{"compound": "CdAuNi2", "space_group": "#123", "system": "under uniaxial strain of +1% in the [100] direction", "method": "PET-MAD-S 1.6 (machine-learned potential)", "cell volume per atom [A^3/atom]": 14.2}
{"compound": "Zn2Cu2MgSr", "space_group": "#164", "method": "HISS", "cell volume per atom [A^3/atom]": 20.1}
{"compound": "ZnK2Cl4", "space_group": "#139", "experiment": "ZnK2Cl4 (Pna21): volume 28.60 Å³/atom (diffraction)", "method": "r2SCAN+D3(BJ)-ATM", "cell volume per atom [A^3/atom]": 26.1}
{"compound": "rhombohedral Sb", "space_group": "R-3m", "system": "+1.5% biaxial strain in the (10-10) plane", "experiment": "unstrained Sb (R-3m): volume 30.21 Å³/atom (299 K, diffraction)", "method": "DFT-HSE06", "cell volume per atom [A^3/atom]": 31.8}
{"compound": "Pd4Mo", "space_group": "#166", "system": "-1.5% equibiaxial strain in (0001)", "method": "DFT-PBEsol", "cell volume per atom [A^3/atom]": 14.3}
{"compound": "Cs2GeP2", "space_group": "Ibam", "method": "DFT (LDA)", "cell volume per atom [A^3/atom]": 31.8}
{"compound": "Li", "space_group": "#229", "system": "under uniaxial strain of +2.4% in the [001] direction", "experiment": "unstrained Li (Im-3m): volume 21.61 Å³/atom (293 K, diffraction)", "method": "DFT-r2SCAN", "cell volume per atom [A^3/atom]": 21.0}
{"compound": "ordered Ge0.5Si2.5C", "space_group": "#160", "method": "r2SCAN+SOC", "cell volume per atom [A^3/atom]": 15.1}
{"compound": "SnKFI2", "space_group": "#11", "method": "DFT (LDA)", "cell volume per atom [A^3/atom]": 28.8}
{"compound": "LaMg2Ca", "space_group": "#225", "method": "PET-OMAD-S (machine-learned potential)", "cell volume per atom [A^3/atom]": 30.1}
{"compound": "V2ZnO6", "space_group": "#38", "system": "at 8 gigapascals", "experiment": "V2ZnO6 (C2) at ambient pressure: volume 11.07 Å³/atom (diffraction)", "method": "DFT (LDA)", "cell volume per atom [A^3/atom]": 12.9}
{"compound": "Ga2V2Y", "space_group": "#139", "system": "at 15 gigapascals", "method": "PET-OMat-S (machine-learned potential)", "cell volume per atom [A^3/atom]": 15.9}
{"compound": "Sn2ZnHgP4", "space_group": "#82", "method": "DFT-HSE06", "cell volume per atom [A^3/atom]": 24.0}
{"compound": "rock-salt MgSe", "space_group": "#225", "system": "under uniaxial strain of +2.4% in the [001] direction", "method": "DFT-PBEsol", "cell volume per atom [A^3/atom]": 20.5}
{"compound": "Mo", "experiment": "volume 15.57 Å³/atom (diffraction)", "method": "DFT-r2SCAN", "cell volume per atom [A^3/atom]": 15.7}
{"compound": "In2Ir2B", "space_group": "#71", "system": "at 1.5 gigapascals", "method": "DFT-PBEsol", "cell volume per atom [A^3/atom]": 15.5}
{"compound": "Sc2O3", "space_group": "#194", "experiment": "Sc2O3 (Ia-3): volume 11.89 Å³/atom (296 K, diffraction)", "method": "DFT-PBEsol", "cell volume per atom [A^3/atom]": 12.1}
{"compound": "IrSbTe", "space_group": "Pmn21", "method": "DFT-HSE06", "cell volume per atom [A^3/atom]": 22.8}
{"compound": "BeZn4S4Se", "space_group": "R3m", "method": "DFT-r2SCAN", "cell volume per atom [A^3/atom]": 19.2}
{"compound": "Pt5Os", "space_group": "#65", "method": "r2SCAN+rVV10", "cell volume per atom [A^3/atom]": 14.9}
{"compound": "NbRuSi", "space_group": "P-6m2", "method": "DFT-PBEsol", "cell volume per atom [A^3/atom]": 14.6}
{"compound": "W2Pd2TiHf", "space_group": "#44", "system": "under uniaxial strain of +0.75% in the [010] direction", "method": "rev-vdW-DF2", "cell volume per atom [A^3/atom]": 17.0}
{"compound": "Rb4I3BrF4", "space_group": "#38", "method": "DFT-r2SCAN", "cell volume per atom [A^3/atom]": 29.6}
{"compound": "Cd3MgSeTe2S", "space_group": "#6", "method": "HISS", "cell volume per atom [A^3/atom]": 30.1}